DFT results

1. AgPd2W (space group P4/mmm, no. 123), pressurized to 16 GPa: WC calculated band-gap energy 0.00 eV
2. Ba2Ni4Zn3Ga (space group P-4m2), on the lattice of Ba2Au4Zn3Ga: mBEEF calculated band-gap energy 0.00 eV
3. C12H6N2O2S (space group P21/c): r2SCAN+D3(BJ) calculated band-gap energy 2.24 eV
4. ordered Cd0.25Hg0.75S0.25Te0.75 (space group Amm2, no. 38): r2SCAN+D3(BJ) calculated band-gap energy 0.00 eV
5. Al6Co5Pt (space group Cmmm, no. 65), pressurized to 2 GPa: SOGGA calculated band-gap energy 0.00 eV
6. CoIrLaO6 (space group P312, no. 149), pressurized to 4 GPa: HSE (remark: doubtful) calculated band-gap energy 0.99 eV
7. In3NSb2 (space group Cm): GGA-PBEsol calculated band-gap energy 0.00 eV
8. θ-CuAl2 (space group I4/mcm, no. 140), under biaxial strain of +2.4% in the (100) plane: r2SCAN+D3(BJ) calculated band-gap energy 0.00 eV [measured: unstrained CuAl2 (CuAl2 type, I4/mcm): band gap = 0 eV (a metal, no gap)]
9. C6H8N2 (space group P21/c, no. 14): HSE06+D3 calculated band-gap energy 4.10 eV
10. rhombohedral As2Te3, +1.6% axial strain in the [0001] direction: r²SCAN calculated band-gap energy 0.28 eV [measured: unstrained As2Te3 (amorphous): optical gap = 0.82 eV (298 K, Tauc gap)]
11. Ga2Te5 (space group I4/m, no. 87): HSE calculated band-gap energy 1.62 eV [measured: Ga2Te5 (I4/m): smallest direct gap = 1.36 eV (film, optical absorption corrected for scattering)]
12. SnSO3 (space group P21/m, no. 11), at the lattice parameters of PbSO3: HSE06@PBE calculated band-gap energy 3.78 eV
13. AlMoV2 (space group P42/mmc, no. 131): HSE calculated band-gap energy 0.00 eV
14. ZrLa2CaO6 (space group R3, no. 146): B1WC calculated band-gap energy 5.82 eV
15. HfSe (space group P63/mmc, no. 194): r²SCAN calculated band-gap energy 0.00 eV
16. GaAu2Mg (space group Fm-3m, no. 225), at the lattice parameters of MgAu2Al: HSE calculated band-gap energy 0.00 eV
17. Mo (space group Fm-3m, no. 225): LAK calculated band-gap energy 0.00 eV [measured: Mo (Im-3m): band gap = 0 eV (a metal, no gap)]
18. MgHg2ZnTe4 (space group P3m1): HSE calculated band-gap energy 0.92 eV
19. CdK2Cl4 (space group C2/m, no. 12): DD-RSH-CAM calculated band-gap energy 6.96 eV
20. monoclinic BaBiO3 (space group C2/m), at 3 GPa: r2SCAN+SOC calculated band-gap energy 0.44 eV
21. Hg2Zn2Se3Te (space group C2), on the lattice of Cd2Zn2Se3Te: vdW-DF-C09 calculated band-gap energy 0.15 eV
22. Al3CuNi2Y3 (space group P-62m, no. 189): GGA-PBEsol calculated band-gap energy 0.00 eV
23. rhombohedral KNbO3 (space group R3m): r2SCAN+D3(BJ)-ATM calculated band-gap energy 2.69 eV
24. Ge3Sn4C3 (space group R3m, no. 160), pressurized to 5 GPa: GGA-PBEsol calculated band-gap energy 0.00 eV